{"formula": "GaAlNP", "sg": "P3m1, trigonal", "case": "biaxially strained by -1% in the (10-10) plane", "xc": "DFT (PBEsol)", "lattice constant c [Å]": 5.758, "mass per unit volume [g/cm^3]": 3.850, "mean nearest-neighbour distance [Å]": 2.024, "shortest Al–neighbor distance in the first coordination shell [Å]": 1.878, "largest Al–ligand distance in the first coordination shell [Å]": 1.878, "εzz (z normal to the (10-10) plane) [%]": 1.020}
{"formula": "Re3B", "sg": "Cmcm", "case": "-2.25% biaxial strain in the (001) plane", "measured": "unstrained Re3B (Cmcm): volume 12.21 Å³/atom (diffraction)", "xc": "CHGNet 0.3.0 (machine-learned potential)", "V/N [Å3/atom]": 12.5}
{"formula": "LaPdFeGe2", "sg": "F222, orthorhombic", "xc": "PET-OMat-S (machine-learned potential)", "isotropic shear modulus μ (Hill approximation) [GPa]": 38.89, "E_Hill [GPa]": 101.1, "Poisson's ratio (Hill)": 0.300, "vL (polycrystal) [km/s]": 4.185, "transverse acoustic velocity vT in polycrystalline form [km/s]": 2.236, "Debye temperature from elastic constants [K]": 278.4}
{"formula": "TiO2", "sg": "P3221", "case": "-1.2% biaxial strain in the (11-20) plane", "measured": "unstrained TiO2 (P42/mnm): volume 10.38 Å³/atom (diffraction)", "xc": "GFN1-xTB (tight binding)", "V/N [Å3/atom]": 16.8}
{"formula": "MoWN2", "sg": "P-6m2", "case": "P-6m2 order with 8% unlike pairs", "xc": "DFT (PBEsol)", "V/N [Å3/atom]": 10.0}
{"formula": "Ti2Co3Al3", "sg": "P-4m2", "case": "-0.75% biaxial strain in the (001) plane", "xc": "DFT (PBE)", "V/N [Å3/atom]": 13.2}
{"formula": "PbSi2Ge3", "sg": "I-4m2", "case": "Imm2 order", "xc": "PW91", "density of states within about 0.4 eV of the Fermi energy [states/eV per atom]": 0.130}
{"formula": "ZrMoCN", "sg": "R3m, rhombohedral", "xc": "DFT (PBE)", "V/N [Å3/atom]": 11.4}
{"formula": "ScInSi2O7", "sg": "C2, monoclinic", "xc": "DFT-LDA", "remark": "doubtful: it includes the strain energy of another functional's geometry", "E_f [eV atom⁻¹]": -3.09}
{"formula": "rock-salt ScN", "sg": "Fm-3m", "measured": "volume 11.46 Å³/atom (diffraction)", "xc": "DFT (PBE)", "V/N [Å3/atom]": 11.4}
{"formula": "SrTaSbO6", "sg": "F-43m, cubic", "case": "lattice fixed to that of CaTaSbO6", "xc": "HSE03", "calculated bandgap energy [eV]": 4.60}
{"formula": "Pb2SnSSe2", "sg": "Immm", "xc": "DFT (PBEsol)", "isotropic shear modulus μ (Hill approximation) [GPa]": 31.33, "E_Hill [GPa]": 79.32, "Poisson's ratio (Hill)": 0.266, "vL (polycrystal) [km/s]": 3.629, "transverse acoustic velocity vT in polycrystalline form [km/s]": 2.050, "Debye temperature from elastic constants [K]": 226.7}
{"formula": "MgHgZn2O4", "sg": "Cm, monoclinic", "xc": "DFT (PBEsol)", "mass per unit volume [g/cm^3]": 6.652, "mean nearest-neighbour distance [Å]": 2.002, "cell length a [Å]": 12.25, "cell parameter along the b axis [Å]": 3.315, "lattice constant c [Å]": 5.751, "lattice angle β of the conventional cell [deg]": 116.3}
{"formula": "rock-salt strontium sulfide", "sg": "Fm-3m, cubic", "case": "under 6 GPa", "measured": "SrS (Fm-3m) at ambient pressure: band gap 4.1 eV", "xc": "r2SCAN meta-GGA", "calculated bandgap energy [eV]": 2.69}
{"formula": "rock-salt strontium oxide", "measured": "electronic permittivity 3.31 (square of refractive index, labelled sodium D line), refractive index 1.87 (rock-salt, at 589 nm)", "xc": "DFT (PBEsol)", "relative permittivity εr (electronic contribution, averaged over directions)": 3.859, "directionally averaged long-wavelength refractive index": 1.964, "double refraction (ne − no)": 0.000}
{"formula": "Y2Al5In", "sg": "I4/mmm, tetragonal", "xc": "MACE-MPA-0 (machine-learned potential)", "isotropic shear modulus μ (Hill approximation) [GPa]": 50.35, "E_Hill [GPa]": 121.1, "elastic constant C11 [GPa]": 139.6, "elastic constant C12 [GPa]": 24.14, "elastic constant C13 [GPa]": 40.35, "elastic constant C33 [GPa]": 121.8}
{"formula": "AuNiO2", "sg": "P6_3/mmc, hexagonal", "xc": "DFT (PBE)", "density of states within about 0.2 eV of the Fermi energy [states/eV per atom]": 0.490, "spin polarization near the Fermi level [%]": 74.49, "largest on-site spin moment [μ_B]": 0.805}
{"formula": "lithium oxide", "sg": "Fm-3m, cubic", "case": "under 4 GPa", "measured": "Li2O (Fm-3m) at ambient pressure: volume 8.22 Å³/atom (diffraction)", "xc": "r2SCAN meta-GGA", "V/N [Å3/atom]": 7.7}
{"formula": "BaFCl", "sg": "P4/nmm, tetragonal", "xc": "optB88-vdW", "remark": "without LO-TO splitting", "highest phonon wavenumber at q = 0 (without LO–TO splitting) [cm⁻¹]": 287}
{"formula": "ScYN2", "sg": "P4/mmm", "xc": "DFT-LDA", "isotropic shear modulus μ (Hill approximation) [GPa]": 147.9, "E_Hill [GPa]": 354.7, "elastic constant C11 [GPa]": 392.0, "elastic constant C12 [GPa]": 103.2, "elastic constant C13 [GPa]": 91.78, "elastic constant C33 [GPa]": 407.5}
{"formula": "bct silicon", "sg": "I4/mmm, tetragonal", "measured": "Si (Fd-3m): shear modulus 68.1 GPa (treated as isotropic solid); Si (phase not stated): Young's modulus 164 GPa (polycrystal, indentation modulus, as-grown fluidized-bed granules, nanoindentation)", "xc": "DFT (PBEsol)", "isotropic shear modulus μ (Hill approximation) [GPa]": 44.32, "E_Hill [GPa]": 113.0, "elastic constant C11 [GPa]": 136.7, "elastic constant C12 [GPa]": 58.91, "elastic constant C13 [GPa]": 45.21}
{"formula": "Al4AsSb3", "sg": "Cm, monoclinic", "case": "biaxially strained by +0.75% in the (010) plane", "xc": "GLLB-SC", "directional harmonic mean hole mass ⟨1/mh*⟩⁻¹ [m₀]": 0.232}
{"formula": "Hg2ZnTe3", "sg": "Imm2, orthorhombic", "case": "biaxially strained by +1.5% in the (010) plane", "xc": "PET-OMAD-S+D3(BJ) (machine-learned potential)", "E_strained − E_unstrained [meV per atom]": 3.125, "avg. in-plane stress (+ = tension) [GPa]": 1.083}
{"formula": "2H-niobium disulfide", "xc": "GFN1-xTB (tight binding)", "wavenumber of the lowest-lying optical phonon at the Brillouin zone centre (negative if imaginary) [cm⁻¹]": -49.67}